| formula | symmetry | case | functional | remark | result | observed |
|---|---|---|---|---|---|---|
| Ta2CSe | P-3m1 | (0001) surface | r2SCAN | - | surface energy 0.0 J/m2 | - |
| Rh5Cd2SiB2 | Pmmm | - | r2SCAN | - | bulk modulus 186 GPa | - |
| NaCa3Sn8P8 | R-3m | - | r2SCAN | - | volume 24 Å³/atom | - |
| Zn2Sn3Sb2O13 | P-1 | (001) facet | r2SCAN | - | ionization energy 6.5 eV | - |
| beta′-As2Te3 | P21/m | - | r2SCAN+rVV10 | - | density 6.18 g/cm³; energy above competing phases 16 meV/atom; cohesive energy 2.72 eV/atom | As2Te3 (C2/m): cohesive energy 2.64 eV per atom (heats of formation); As2Te3 (monoclinic, C2/m): density 6.25 g/cm³ |
| BaSrZnTeO6 | R-3 | - | r2SCAN+rVV10 | - | formation energy -2.3 eV/atom | - |
| Zr6GeTa2O18 | C2/c | - | r2SCAN | - | computed band gap 2.8 eV | - |
| Hf4Ag2AlN2 | P63/mmc | - | r2SCAN | - | bulk modulus 147 GPa | - |
| Ni2VRe2AsO14 | P-31c | - | r2SCAN+U+rVV10 | - | net magnetic moment 0.0 μB/atom | - |
| KTi12Sn2Bi4Sb8 | P6/mmm | - | r2SCAN | - | computed band gap 0.0 eV | - |
| MgO | P63/mmc | - | r2SCAN | - | formation energy -2.9 eV/atom | MgO (Fm-3m): formation enthalpy -603 kJ/mol (from combustion enthalpy of the element) |
| Be3AlN3 | P63/mmc | H_i center | r2SCAN | in a cell of 42 atoms | binding energy of one added H atom -3.62 eV; volume that one added H atom takes up 3.0 Å³ | - |
| wurtzite copper monoiodide | - | (10-10) facet | r2SCAN | - | surface energy 0.1 J/m2 | - |
| KBa2Y(CN2)4 | P422 | - | HSE06 | - | computed band gap 3.1 eV | - |
| Ba7Ca8Ni(O2)16 | P1 | - | PBE0 | - | volume 15 Å³/atom | - |
| LiAs3O8 | C2/c | v_Li center | r2SCAN+rVV10, against HSE06's band edges | - | defect's acceptor level, above the valence-band top 0.96 eV; defect's deepest level, from the nearer band edge 0.96 eV | - |
| Gd3NiAlO7 | P63 | - | HSE06 | - | computed least direct gap 5.09 eV | - |
| Ni3Pt5 | Cmmm | (221) facet | r2SCAN | - | adsorption energy of H by r2SCAN -0.43 eV; adsorption energy of S by r2SCAN -1.75 eV; adsorption energy of H less that of S by r2SCAN 1.32 eV | - |
| Cs2Ca2(SO4)3 | P213 | - | r2SCAN | - | shear modulus 24 GPa; Young's modulus 60 GPa | - |
| SnSO4 | Pnma | compare: mixture | RPBE | - | volume in RPBE 19.06 Å³ per atom; formation energy in RPBE -1.227 eV per atom | volume 13.87 Å³/atom (diffraction), formation enthalpy -887 kJ/mol |
| NaGaO2 | R-3m | - | DD-RSH-CAM with spin-orbit coupling | - | computed excess of the least direct gap over the band gap by DD-RSH-CAM 0.24 eV | - |
| Ca7Zn8NiO16 | Pmn21 | no spin | r2SCANh | - | computed band gap 2.7 eV | - |
| Na2ReO4 | Fd-3m | - | r2SCAN | - | largest atomic moment 0.38 μB; magnetisation 0.12 T; size of the spin polarisation at Fermi level 100 %; lead of parallel spins over the best other order 21 meV per magnetic atom | - |
| Y2ReIr3 | R-3m | (11-23) facet | r2SCAN | - | work function 3.9 eV | - |
| FeGa(AsO4)2 | C2/m | - | r2SCAN+U | - | formation energy -1.6 eV/atom | - |
| perovskite barium metastannate | - | - | r2SCAN | - | bulk modulus 159 GPa | bulk modulus 178 GPa (cubic perovskite, powder, high-pressure x-ray diffraction) |
| Ag2CdSiTeS3 | Cm | - | HSE06 | - | computed band gap 1.5 eV | - |
| Ba3Ni17Ga10 | P-3m1 | - | r2SCAN | - | volume 15 Å³/atom | - |
| Y2NiSb2 | P-4m2 | - | r2SCAN | - | volume 25 Å³/atom | - |
| ditantalum pentoxide (Ta2O5) | C2/m | - | HSE06 | - | computed least direct gap 4.51 eV; computed band gap with spin-orbit coupling 3.74 eV | Ta2O5 (Amm2): band gap 4.0 eV (powder, diffuse reflectance); Ta2O5 (phase not stated): band gap 4.2 eV (300 K) |
| Mg24Zn4CrV3O32 | I4/mmm | - | r2SCAN+U | the magnetic order is undecided | net magnetic moment 0.0 μB/atom | - |
| MgHgGa3As3Se2 | Cm | - | r2SCAN+rVV10 | - | volume 24 Å³/atom | - |